DFT results

MgZnO$_{2}$ [R3m] / DFT-PBE / calculated energy band gap: 1.77 eV; vs experiment: MgZnO2 (alloy, P63mc): band gap 4.5 eV (film)
GeBiGaS$_{4}$ [I$\bar{4}$m2] / WC / calculated energy band gap: 0.00 eV
MoWS4 [P-6m2], -1% biaxial strain in the (0001) plane / GW (G0W0 from LDA) / calculated energy band gap: 1.24 eV; vs experiment: unstrained MoWS4 (alloy, P63/mmc): band gap 1.4 eV (photoluminescence at ambient conditions)
InGaAl2N4 [I-4] / PBE0@PBE / calculated energy band gap: 4.11 eV
fluorite-type MgF$_{2}$ [Fm$\bar{3}$m], pressurized to 8 GPa / GW (G0W0 from LDA) / calculated energy band gap: 11.36 eV; vs experiment: MgF2 (P42/mnm) at ambient pressure: band gap 12.0 eV
Li$_{2}$SbOF$_{5}$ [P3$_{1}$], +0.8% (0001) biaxial strain / HSE06@PBE / calculated energy band gap: 4.49 eV
NaAg4Bi2 [R-3m], on the lattice of NaAg4Sb2 / r2SCAN+rVV10 / calculated energy band gap: 0.00 eV
PbOS [P4/nmm] / LDA+U / calculated energy band gap: 0.00 eV
AgHgSbS$_{3}$ [Cc], using the AgHgAsS$_{3}$ cell parameters / HSE06@PBE / calculated energy band gap: 1.73 eV
Sr$_{2}$ZrSnO$_{6}$ [I4/m], -2% (110) biaxial strain / DFT-HSE06 / calculated energy band gap: 6.22 eV
Ta$_{2}$NbN$_{3}$ [P$\bar{6}$2m], -1% (0001) biaxial strain / DFT-PBEsol / calculated energy band gap: 0.00 eV
MgZn$_{3}$O$_{4}$ [P3m1], -1.2% (0001) biaxial strain / DFT-PBEsol / calculated energy band gap: 1.00 eV; vs experiment: MgZn3O4 (alloy, P63mc): band gap 3.83 eV (film, optical absorption)
HfMoCN [R3m], using the TiMoCN cell parameters / SCAN / calculated energy band gap: 0.00 eV
SnGeBi$_{4}$Te$_{8}$, nanosheet, uniaxial strain ε$_{yy}$ = +0.75%, y in-plane and ⊥ shortest lattice vector / HSE06@PBE / calculated energy band gap: 0.98 eV
AlGa$_{5}$P$_{6}$ [Cm], +1% (100) biaxial strain / HSE06@PBE / calculated energy band gap: 2.15 eV
Sn$_{2}$Si$_{3}$CGe$_{4}$ [Imm2] / DFT-PBEsol / calculated energy band gap: 0.00 eV